Benchmark for C32H16B2Co2O8 (P-1)

Volume. Measurements give 11.81 Å³/atom (93 K, diffraction). Calculations give 11.46 Å³/atom with rVV10.